Formula & Symmetry & Case & measured & Functional & Calculated E$_{g}$ [eV] \\
\hline
diamond cubic Si & Fd-3m & - & band gap = 1.1 eV (diamond cubic) & GW (G0W0 from PBE) & 1.05 \\
TiSn2S6 & - & sheet & - & HSE06 & 1.42 \\
ordered MgS$_{0.5}$Se$_{0.5}$ & P$\bar{4}$m2 & - & - & GW (G0W0 from PBEsol) & 4.19 \\
GeTiO$_{3}$ & Amm2 & - & - & GW (G0W0 from PBE) & 3.89 \\
W$_{3}$GeO$_{8}$ & Pmmm & - & - & r²SCAN+rVV10 & 0.00 \\
Mo$_{2}$S$_{2}$SeTe & P3m1 & - & - & LDA & 0.00 \\
Ta$_{2}$Zr$_{3}$CN$_{4}$ & Amm2 & - & - & revPBE & 0.00 \\
wurtzite BP & P63mc & - & BP (zincblende, F-43m): band gap = 2.1 eV (300 K) & LDA & 0.95 \\